At the PET-OMat-S (machine-learned potential) level, cubic perovskite rubidium lead bromide shows a bulk modulus of 18 GPa.

At the GGA-PBEsol level, CoFe₂Pt₂Ru₃ (space group Pmm2) shows a net moment of 0.78 μB/atom.

At the PET-OMat-S (machine-learned potential) level, L12 ZrIr3 (space group Pm-3m) shows a volume of 15.7 Å³/atom. Experiment gives it a volume of 15.29 Å³/atom (diffraction).

At the LDA level, GeSi5N8 (space group Pm) (+2.25% shear strain between [010] and [001]) shows a hole mass (harmonic mean over directions) of 1.025 m_e.

At the MACE-MPA-0 (machine-learned potential) level, Al₈CuIr₂Pt (space group C222) (uniaxial strain ∥ [001]: +1.2%) shows a volume of 15.8 Å³/atom.

According to GGA-PBE, MnFe2CoNi2 (space group P2/m) has a shortest distance from Co to its first shell of neighbours of 2.483 Å and a longest distance from Co to its first shell of neighbours of 2.946 Å.

At the CHGNet 0.3.0 (machine-learned potential) level, LuNi₄Sn (space group F-43m) (biaxially strained by +0.5% in the (001) plane) shows a volume of 14.2 Å³/atom. Experiment gives unstrained LuNi4Sn (F-43m) a volume of 14.18 Å³/atom (diffraction).

According to GGA-PBE, CoMoS2Se2 (space group Cm) has a calculated band gap of 0.00 eV.

At the rev-vdW-DF2 level, beta-tin monosulfide (uniaxial strain ∥ [001]: +2.4%) shows a lattice constant a of 4.041 Å, a lattice constant b of 11.48 Å, a lattice constant c of 4.200 Å, a density of 5.141 g/cm³, a mean distance to the nearest neighbour of 2.599 Å and a shortest distance from S to its first shell of neighbours of 2.599 Å. As measured, unstrained SnS (orthorhombic, Pnma) has a density of 5.08 g/cm³.

At the PET-OMAD-S (machine-learned potential) level, In2AlAs3 (space group Cc) (+2% biaxial strain in the (010) plane) shows an energy relative to the unstrained cell of 7.146 meV/atom and a mean in-plane stress, positive in tension of 2.138 GPa.

At the GGA-PBEsol level, CoAu2Cu (space group C2/m) (+6.75% shear strain between [100] and [010]) shows a net moment of 0.44 μB/atom.

At the HSE level, a two-dimensional crystal of SSe₃W₂ (remark: doubtful) shows an electron affinity of 3.34 eV.

According to r²SCAN, hcp palladium (+4.5% [1-100]/[0001] shear strain) (remark: without LO-TO splitting) has a top optical phonon of 215 cm-1.

According to GGA-PBE, HfO₈Si₃ (space group C2/m) (+2.25% [010]/[100] shear strain) has a calculated smallest direct gap of 3.507 eV.

According to GGA-PBEsol, Mg2ZnO3 (space group Pmmm) (at 1.5 GPa) has a static permittivity of 13.3.

At the r2SCAN0 level, N₂OSiTi (space group P2₁) shows a calculated band gap of 4.76 eV.

At the GW (G₀W₀@LDA) level, SiGe (space group P3m1) (+1% biaxial strain in the (10-10) plane) shows a calculated smallest direct gap of 1.154 eV.

According to GGA-PBEsol, Ga₃V (space group Pm-3n) (pressurized to 15 GPa) (remark: not the ground state; doubtful) has a density of states within about 0.2 eV of the Fermi level of 0.801 states/eV per atom, a spin polarisation near the Fermi level of 58.45 % and a largest spin moment on one atom of 0.366 μB.

According to r²SCAN, N₃Nb₂Ti (space group I4/mmm) has a density of 7.362 g/cm³, a mean distance to the nearest neighbour of 2.129 Å, a lattice constant a of 3.083 Å, a lattice constant c of 13.08 Å and a mean distance from the Ti site to its 6 nearest neighbours of 2.145 Å.

At the PET-MAD-S 1.6 (machine-learned potential) level, Ca₂Pb₃Sn₃ (space group P-4m2) shows an energy of formation of -0.37 eV/atom.

According to GGA-PBEsol, AsCa₃Sb (space group Pm-3m) (uniaxial strain ∥ [110]: +2.4%) has a density of 3.263 g/cm³, a mean distance to the nearest neighbour of 2.933 Å, a shortest distance from Sb to its first shell of neighbours of 3.787 Å, a longest distance from Sb to its first shell of neighbours of 3.927 Å and a mean transverse strain of -0.646 %.

According to GGA-PBEsol, Fe₂Ni₅Pt (space group Pmmm) (biaxially strained by -3.6% in the (100) plane) has a lattice constant a of 3.708 Å, a lattice constant b of 3.440 Å, a lattice constant c of 6.836 Å, a density of 11.43 g/cm³, a mean distance to the nearest neighbour of 2.398 Å and a shortest distance from Fe to its first shell of neighbours of 2.356 Å.

At the MACE-MPA-0 (machine-learned potential) level, C₇GePb₂Si₆ (space group P3m1) shows a bulk modulus of 114 GPa.

At the GGA-PBEsol level, Bi₂GaIn (space group P3m1) shows a density of states within about 0.2 eV of the Fermi level of 0.098 states/eV per atom.